According to DFT-LDA, TiNb3Co4 (space group P4/mmm) ((001) biaxial strain, ε = -1%) has a total magnetic moment per atom of 0.00 μ_B/atom.

At the DFT (PBEsol) level, ordered Si0.5Ge0.5 (space group Imm2) shows a G_VRH of 56.82 GPa, an isotropic Young's modulus in the Voigt–Reuss–Hill (VRH) scheme of 138.2 GPa, a Voigt-Reuss-Hill Poisson ratio ν_VRH of 0.216, a calculated Vickers hardness (empirical relation) of 8.580 GPa and a longitudinal wave speed cL in a polycrystal of 6.321 km/s.

At the r2SCAN meta-GGA level, WO3 (space group P1) (remark: doubtful) shows a direction-averaged hole mass mh (harmonic mean) of 2.648 mₑ.

At the DFT (PBEsol) level, NiAs-type MnSe (space group P63/mmc) (+1% biaxial strain in the (0001) plane) shows a maximum atom-resolved spin moment of 4.073 Bohr magnetons.

According to MACE-MPA-0 (machine-learned potential), PbBiInTe4 (space group I-4m2) has a formation enthalpy of -0.20 eV atom⁻¹.

At the r2SCAN meta-GGA level, HfTi2VO8 (space group Pmmm) ([001] axis strained uniaxially by +2%) shows a total magnetic moment per atom of 0.08 μ_B/atom.

According to DFT (PBEsol), LiSbS2 (space group I41/amd) (at 4 GPa) has a crystal density of 4.334 g cm⁻³, an average nearest-neighbour interatomic distance of 2.612 Å and a closest interatomic contact involving lithium of 2.602 Å.

At the PET-OMat-S+D3(BJ) (machine-learned potential) level, Ga2Al2BP5 (space group R3m) (uniaxial strain ∥ [11-20]: -4.5%, transverse dimensions constant) shows an E_strained − E_unstrained of 20.53 meV/atom and a σ_uniaxial (tensile > 0) of -8.144 GPa.

At the DFT (PBEsol) level, ordered Zr0.5Ti0.5Se2 (space group P-4m2) (under 1.5 GPa pressure) (remark: doubtful) shows a density of states N(E) averaged over approximately EF ± 0.2 eV of 0.135 states/eV per atom.

According to SevenNet-l3i5 (machine-learned potential), MgZnSn2O6 (space group R3) has a volume of 11.8 A^3/atom.

At the r2SCAN meta-GGA level, SnGeSb2Te5 (space group Cm) ([001] axis strained uniaxially by +1%) shows a maximum first-shell Te–neighbour separation r_max of 3.480 Å and a ⟨ε⊥⟩ of -0.084 %.

At the PBE+U level, MnFe2Al2O7 (space group Cc) shows a calculated band gap on the k-point mesh, which may exceed the true gap (0 if below 0.1 eV) of 2.44 eV.

According to DFT (PBE), orthorhombic Ni3Sb has a density of states N(E) averaged over approximately EF ± 0.2 eV of 0.775 states/eV per atom.

At the DFT-LDA level, ZrSi3O8 (space group P2/m) (remark: doubtful) shows a static dielectric constant ε0 of 17.5.

According to DFT (PBE), Li3Mn14Ag (space group Cm) has a total magnetic moment per atom of 0.45 μ_B/atom.

According to DFT (PBE), Li2TaNbS6 (space group R3) (+2% biaxial strain in the (0001) plane) has a lattice parameter along the a axis of 6.445 Å, a lattice constant c of 16.70 Å, a crystal density of 3.981 g cm⁻³, an average nearest-neighbour interatomic distance of 2.385 Å, a shortest Nb–neighbor distance in the first coordination shell of 2.334 Å and a maximum first-shell Nb–neighbour separation r_max of 2.643 Å.

According to PBE+D3, ordered InSe0.5S0.5 (space group P-6m2) has a calculated energy band gap of 0.45 eV.

At the DFT (PBEsol) level, BaSr2Ta3O9 (space group Cmmm) (remark: doubtful: it includes the strain energy of another functional's geometry) shows a formation enthalpy of -2.94 eV atom⁻¹.

At the AM05 level, FeAs (space group F-43m) (remark: doubtful: it includes the strain energy of another functional's geometry) shows a total energy with respect to the P63/mmc structure of 621.8 meV/atom.

According to DFT (PBE), LuCu6Al6 (space group Immm) has a volume of 14.6 A^3/atom.

According to DFT (PBEsol), MnFe2Pt3Ni6 (space group Pmm2) ((100) biaxial strain, ε = +1.2%) has a calculated energy band gap of 0.00 eV.

According to DFT (PBE), ZrCu (space group Pm-3m) (-1.5% biaxial strain in the (001) plane) (remark: doubtful) has an E_strained − E_unstrained of 0.714 meV/atom and a mean biaxial stress (tension positive) of -0.774 GPa.

According to DFT (PBE), ordered K0.5Li0.5BiO3 (space group R32) has a volume of 14.7 A^3/atom.

At the SevenNet-l3i5+D3(BJ) (machine-learned potential) level, wurtzite CdTe (space group P63mc) (+0.8% biaxial strain in the (0001) plane) shows a lowest zone-centre optic mode frequency (negative when imaginary) of 23.03 cm-1.

At the Stillinger-Weber (force field) level, ordered ZnSe0.5Te0.5 (space group P3m1) ((11-20) biaxial strain, ε = +1.5%) shows a lowest zone-centre optic mode frequency (negative when imaginary) of 75.22 cm-1.

According to r2SCAN meta-GGA, TiNb5CN5 (space group P3m1) (under 8 GPa pressure) has a volume of 10.4 A^3/atom.

According to BLYP, HfGeSi2O8 (space group P3m1) (under 4.5 GPa pressure) has an electron band mass of 0.75 mₑ.

Measurements on InP (P63mc) find a band gap of 1.42 eV (nanostructure, 300 K, photoluminescence). According to GW (G0W0 from PBE), wurtzite InP ((0001) biaxial strain, ε = -1%) has a calculated minimum direct band gap of 1.399 eV.

At the PET-MAD-S 1.6 (machine-learned potential) level, PdTe2 (space group P-3m1) (under 8 GPa pressure) (remark: without LO-TO splitting) shows a highest phonon wavenumber at q = 0 (without LO–TO splitting) of 197 cm-1.

Experiment gives LiGaO2 (Pna21) a band gap of 5.2 eV. According to mBJ, beta-LiGaO2 has a calculated minimum direct band gap of 5.718 eV.

At the PET-OMat-S (machine-learned potential) level, ordered In0.5Ga0.5As (space group P3m1) shows a formation enthalpy of -0.25 eV atom⁻¹.

According to vdW-DF2, Ag3Sb (space group P-6m2) ((0001) biaxial strain, ε = -1%) (remark: doubtful) has a density of states N(E) averaged over approximately EF ± 0.2 eV of 0.375 states/eV per atom and a mean magnitude of the group velocity on the Fermi surface of 9.234 10⁵ m/s.